DFT results

r2SCAN gives Cu6ZnBi (P-6m2) a volume of 13.9 Å³ per atom.

Experimentally, InP (F-43m) has a volume of 25.27 Å³/atom (diffraction). PBE gives cubic indium phosphide (F-43m) a volume of 26.5 Å³ per atom.

PET-OMat-S (machine-learned potential) predicts that Ti3NbN4 (I4/mmm) has a volume of 10.0 Å³ per atom.

Stillinger-Weber (force field) predicts that Zn3STe2 (C222) has a volume of 25.5 Å³ per atom.

PBE predicts that ordered PdSe0.25S1.75 (R3) has a volume of 18.0 Å³ per atom.

r²SCAN+D3(BJ) predicts that Bi3SbS2TeSe3 (Cm) has a volume of 28.5 Å³ per atom.

Experimentally, MgGeO3 (C2/c) has a volume of 10.88 Å³/atom (293 K, diffraction). SevenNet-0 (machine-learned potential) predicts that MgGeO3 (C2/m) has a volume of 11.3 Å³ per atom.

PBEsol predicts that Cd2Sn2Hg4Te7S (I4/mmm) has a volume of 27.2 Å³ per atom.

PET-OMAD-S (machine-learned potential) predicts that ordered Pd2Ge0.5Si0.5 (C2/m) (remark: doubtful) has a volume of 15.5 Å³ per atom.

In the lab, AlSb (F-43m) shows a volume of 28.86 Å³/atom (diffraction). PET-OMat-S (machine-learned potential) gives cubic aluminum antimonide a volume of 30.2 Å³ per atom.

As measured, MgF2 (P42/mnm) has a volume of 10.87 Å³/atom (diffraction). PBE predicts that rutile MgF2 (P42/mnm) has a volume of 11.3 Å³ per atom.

SevenNet-l3i5 (machine-learned potential) gives CuAu-ordered In0.5Ga0.5Sb (P-4m2) a volume of 33.1 Å³ per atom.